First-principles data

Crystal & Symmetry & Theory & Result & experimental value \\
\hline
ordered CdSe₀.₅Te₀.₅ & P4/nmm & PET-OMat-S (machine-learned potential) & enthalpy of formation -0.4 eV/atom & - \\
VNi₂ & I4/mmm & HSE06 & atomic volume 11 A^3/atom & VNi2 (Immm): volume 11.57 Å³/atom (diffraction) \\
Zr₄GaN₃ & Pm3̄m & HSE06 & wavenumber of the lowest-lying optical phonon at the Brillouin zone centre (negative if imaginary) 116.6 cm-1 & - \\
CdHg2S3 & Imm2 & r²SCAN & computed smallest valence-to-conduction band gap at the same k-point 0.337 eV & - \\